First-principles data

SevenNet-0 (machine-learned potential) predicts that Sr3HfZr2O9 (space group Cmmm) (remark: without LO-TO splitting) has a highest optical phonon frequency at Γ of 796 cm⁻¹. rev-vdW-DF2 predicts that ordered WS1.75Se0.25 (space group Pm) (uniaxially strained by -1% along [010]) has a harmonic mean of the directional hole effective masses of 0.662 m_e. PET-OMAD-S (machine-learned potential) predicts that Ge5Si7 (space group P3m1) (uniaxially strained by -2% along [1-100]) has an E_strain of 3.164 meV/atom and an applied uniaxial stress (σ > 0 for tension) of -2.437 GPa. PET-OMat-S (machine-learned potential) predicts that Li4TaIr3O8 (space group R-3m) has a V/N of 10.0 Å3/atom. PBE predicts that ordered Hf0.5Ti0.5O (space group P-6) has an enthalpy of formation of -2.54 eV per atom. HSE06 predicts that CsKPdBr4 (space group Pmmm) ([100], [010] shear strain component = +6.75%) has a calculated E_g (direct) of 2.575 eV. r²SCAN+SOC predicts that HfSiO4 (hafnium silicate) (space group F-43m) (uniaxially strained by -1.2% along [111]) has a V/N of 22.9 Å3/atom. As measured, unstrained HfSiO4 (I41/amd) has a volume of 10.73 Å³/atom (diffraction). PBEsol gives Mg3SSeTe (space group P3m1) a V/N of 27.1 Å3/atom. SCAN gives Hf2ZrNbO8 (space group Amm2) (remark: doubtful) an average DOS within approximately ±0.4 eV of the Fermi level of 0.305 states/eV per atom. PBE predicts that elpasolite Cs2LiLaCl6 (space group Fm-3m) (at 1 GPa) has a lowest optical-branch frequency at the BZ center (negative for an imaginary mode) of 18.21 cm⁻¹ and a mean high-frequency relative permittivity of 2.928. PBE gives PdNiSi (space group F-43m) (remark: without LO-TO splitting) a highest optical phonon frequency at Γ of 280 cm⁻¹. MACE-MPA-0 (machine-learned potential) predicts that Ni (nickel) (space group I4/mmm) (at p = 8 GPa) has a V/N of 10.6 Å3/atom. As measured, Ni (Fm-3m) at ambient pressure has a volume of 10.94 Å³/atom (293 K, diffraction).